Calculated properties

formula  space group  method  atomic volume [Å³/atom]  observed
pyrochlore Ti$_2$Yb$_2$O$_7$  -  PET-OMat-S+D3(BJ) (machine-learned potential)  11.4  volume = 11.48 Å³/atom (293 K, diffraction)
α-quartz SiO2  P3121  MACE-MPA-0+D3(BJ) (machine-learned potential)  12.6  volume = 12.56 Å³/atom (diffraction)
LiBaP (lithium barium phosphide)  P$\bar{6}$2m, hexagonal  PBE  26.5  -
WSe3  Pm-3m  PET-OMAD-S (machine-learned potential)  29.1  -